DFT results

When rhombohedral Zn$_2$SnGeO$_6$ (space group R3, No. 146) is calculated with PET-OMat-S (machine-learned potential), the mean atomic volume is 11.1 Å^3/atom.

When trigonal ordered CdS$_{0.5}$Te$_{0.5}$ (space group P3m1, No. 156) is calculated with DFT-r2SCAN, the mean atomic volume is 30.2 Å^3/atom.

When monoclinic Y$_6$ScGaN$_8$ (space group C2/m, No. 12) is calculated with DFT (LDA), the mean atomic volume is 13.0 Å^3/atom.

When cubic Cs$_2$AgAlH$_6$ (space group Fm$\bar{3}$m, No. 225) is calculated with revTPSS, the mean atomic volume is 14.5 Å^3/atom.

When AuCu3Sn4 (space group P2/m) (+0.5% biaxial strain in the (001) plane) is calculated with DFT-PBEsol, the mean atomic volume is 19.4 Å^3/atom.

When orthorhombic In$_2$Ga$_2$AlSb$_5$ (space group Imm2, No. 44) (+1.5% isotropic strain within the (001) plane) is calculated with SevenNet-l3i5 (machine-learned potential), the mean atomic volume is 32.9 Å^3/atom.

When rhombohedral Li$_2$NbBiO$_6$ (space group R3, No. 146) is calculated with DFT-PBEsol, the mean atomic volume is 11.8 Å^3/atom.

We ran DFT-PBE on the yttrium manganese silicide YMn₄Si₄ (space group P4₂/n) and found that its mean atomic volume is 14.6 Å^3/atom.

When tetragonal silica (space group I4/mmm, No. 139) (under 12 GPa pressure) is calculated with rigid-ion Morse (force field), the mean atomic volume is 16.1 Å^3/atom. In experiments on SiO2 (P3121) at ambient pressure, the volume is 12.56 Å³/atom (diffraction).

When MgHgSeTe (space group Pmm2) is calculated with PET-OMat-S (machine-learned potential), the mean atomic volume is 32.1 Å^3/atom.

We ran DFT-r2SCAN on cubic perovskite yttrium orthoaluminate (space group Pm$\bar{3}$m, No. 221) (under 7.5 GPa pressure) and found that its mean atomic volume is 9.7 Å^3/atom. Experimentally, YAlO3 (P63/mmc) at ambient pressure has a volume of 12.34 Å³/atom (diffraction).

We ran SevenNet-l3i5 (machine-learned potential) on tetragonal AgCuGa$_2$Se$_4$ (space group I$\bar{4}$, No. 82) (-2% isotropic strain within the (001) plane) and found that its mean atomic volume is 23.9 Å^3/atom.

When NbPCl (space group P3m1) is calculated with optB88-vdW, the mean atomic volume is 20.1 Å^3/atom.

We ran DFT-PBEsol on rock-salt scandium phosphide (space group Fm$\bar{3}$m, No. 225) and found that its mean atomic volume is 18.1 Å^3/atom. Measurements on it find a volume of 18.74 Å³/atom (diffraction).

When monoclinic ordered GaP$_{0.625}$As$_{0.375}$ (space group Pm, No. 6) is calculated with SevenNet-0+D3(BJ) (machine-learned potential), the mean atomic volume is 21.1 Å^3/atom.

We ran PET-MAD-S 1.6 (machine-learned potential) on trigonal Mo$_2$Ru$_2$CP$_3$ (space group P3m1, No. 156) and found that its mean atomic volume is 13.1 Å^3/atom.

When Pt2Ge (space group P63/mmc) is calculated with DFT-PBE, the mean atomic volume is 16.0 Å^3/atom.

When trigonal ordered GaP$_{0.5}$As$_{0.5}$ (space group P3m1, No. 156) (under 4.5 GPa pressure) is calculated with CHGNet 0.3.0 (machine-learned potential), the mean atomic volume is 20.8 Å^3/atom.

We ran PET-OMat-S (machine-learned potential) on orthorhombic Ni$_3$Fe (space group Pmmn, No. 59) (+1% isotropic strain within the (001) plane) and found that its mean atomic volume is 11.1 Å^3/atom. In the lab, unstrained Ni3Fe (Pm-3m) shows a volume of 11.14 Å³/atom (diffraction).

We ran rev-vdW-DF2 on hexagonal GST-147 (-2% isotropic strain within the (0001) plane) and found that its mean atomic volume is 31.1 Å^3/atom.

We ran RPBE on trigonal hafnium silicate (space group P$\bar{3}$m1, No. 164) and found that its mean atomic volume is 23.0 Å^3/atom. Measurements on HfSiO4 (I41/amd) find a volume of 10.73 Å³/atom (diffraction).

We ran DFT-PBE on Pb2HfTiO6 (space group R3m) and found that its mean atomic volume is 13.6 Å^3/atom.

We ran PBE+U on tetragonal K$_2$Ni$_6$O$_7$ (space group P4$_2$/mnm, No. 136) and found that its mean atomic volume is 12.2 Å^3/atom.

We ran PET-MAD-S 1.6 (machine-learned potential) on BaSrTiHfO6 (space group I-4) (-2% biaxial strain in the (110) plane) and found that its mean atomic volume is 12.9 Å^3/atom.

We ran PBE+U on orthorhombic EuTm$_2$O$_4$ (space group Pnma, No. 62) and found that its mean atomic volume is 14.3 Å^3/atom.

When rhombohedral ordered Cd$_{0.5}$Zn$_{0.5}$Te (space group R$\bar{3}$m, No. 166) is calculated with DFT (LDA), the mean atomic volume is 24.4 Å^3/atom.

When tetragonal MgHg$_2$Te$_3$ (space group I$\bar{4}$m2, No. 119) is calculated with DFT-PBEsol, the mean atomic volume is 34.2 Å^3/atom.

When CsCu2Br3 (space group Cmcm) is calculated with DFT-PBEsol, the mean atomic volume is 28.9 Å^3/atom. Experimentally, it has a volume of 29.52 Å³/atom (diffraction).

We ran DFT-PBEsol on orthorhombic CdCu (space group Amm2, No. 38) (remark: doubtful) and found that its mean atomic volume is 16.6 Å^3/atom.

When GeSi6C (space group Pm) is calculated with MACE-MPA-0 (machine-learned potential), the mean atomic volume is 17.9 Å^3/atom.

When Heusler LiIrGa$_2$ is calculated with PET-OMat-S (machine-learned potential), the mean atomic volume is 14.2 Å^3/atom. In experiments on it, the volume is 13.53 Å³/atom (diffraction).

When trigonal ordered Sn$_{0.125}$Ge$_{0.75}$Si$_{0.125}$ (space group P3m1, No. 156) is calculated with GFN1-xTB (tight binding), the mean atomic volume is 25.0 Å^3/atom.